intermetallic SrMgAu2 [P4/mmm] was studied in PBEsol, where its resistivity times mean free path, ρλ (in the basal plane) equals 11.11 10⁻¹⁶ Ω m², its resistivity times mean free path, ρλ (along c) equals 10.82 10⁻¹⁶ Ω m², its Poisson's ratio (Hill average) equals 0.324, its longitudinal speed of sound in a polycrystal equals 3.132 km/s, its transverse speed of sound in a polycrystal equals 1.597 km/s and its elastic Debye temperature equals 190.4 K.
Within DD-PBE0, hexagonal LiO [P63/mmc] (+1.6% biaxial strain in the (10-10) plane) is found to have a calculated band gap of 5.74 eV. Measurements on unstrained LiO (P63/mmc) find an optical gap of 3.0 eV (powder, 295 K, UV/Vis diffuse reflectance).
CdZn2HgSeTe3 [Cm] ((001)-plane biaxial strain: -1%) was studied in r²SCAN, where its calculated smallest direct gap equals 0.714 eV.
CdHOBr [P63mc] (+4.5% biaxial strain in the (0001) plane) was studied in PBEsol, where its volume equals 16.4 Å³/atom.
Within HSE06, bismuth(III) arsenate [I41/a] is found to have a volume of 12.6 Å³/atom. As measured, BiAsO4 (I41/a) has a volume of 12.58 Å³/atom (diffraction).
Within PBEsol, strontium monoaluminate [C2] is found to have an energy of formation of -3.07 eV/atom. Experimentally, SrAl2O4 (P21) has a formation enthalpy of -2325 kJ/mol (298 K, Barin's thermochemical tables).
Within HSE06, intermetallic Au4In7Pd [P-43m] is found to have a density of states within about 0.4 eV of the Fermi level of 0.355 states/eV per atom.
LaYP2 (lanthanum yttrium phosphide) [P4/mmm] was studied in PBEsol, where its volume equals 24.4 Å³/atom.